Simulation summary

BiSr4Te2Br [I4/mmm]
functional: PET-OMat-S (machine-learned potential)
volume: 38.0 Å³ per atom

In4ZnMgO8 [F-43m]
functional: r²SCAN+rVV10
volume: 12.6 Å³ per atom

HfTiO4 [Pmn21]
functional: r2SCAN
volume: 12.8 Å³ per atom

hexagonal WO3 [P6/mmm]
functional: PET-MAD-S 1.6 (machine-learned potential)
volume: 14.9 Å³ per atom
measured: volume 14.99 Å³/atom (diffraction)

Cd2SePo [I-42d]
functional: HSE06
volume: 33.4 Å³ per atom

La2BaO2 [I4/mmm]
functional: HISS
volume: 34.8 Å³ per atom

Mg4STe3 [Amm2]
functional: PBEsol
volume: 30.3 Å³ per atom

Ag2RbKCs2Sb2 [Pm]
functional: PET-OMAD-S (machine-learned potential)
volume: 37.7 Å³ per atom

Ga2SeS [P3m1]
functional: rVV10
volume: 24.0 Å³ per atom

Cd3Zn2Se2Te3 [Imm2], -2% biaxial strain in the (010) plane
functional: HSE06
volume: 29.4 Å³ per atom

WTiSi2 [P21/m]
functional: PET-OMat-S (machine-learned potential)
volume: 14.5 Å³ per atom

monoclinic BiBaO3 [C2/m], +1% biaxial strain in the (001) plane
functional: SevenNet-l3i5 (machine-learned potential)
volume: 17.4 Å³ per atom
measured: unstrained BiBaO3 (C2/m): volume 16.42 Å³/atom (diffraction)

Mo2Nb2CN2 [Imm2]
functional: LDA
volume: 11.3 Å³ per atom

AlZnAsSe [R3m]
functional: HSE06
volume: 23.0 Å³ per atom

W3Ta2Ti [Cmm2]
functional: r²SCAN+SOC
volume: 16.7 Å³ per atom

GaFe2Zr [Fm-3m]
functional: PBEsol
volume: 13.3 Å³ per atom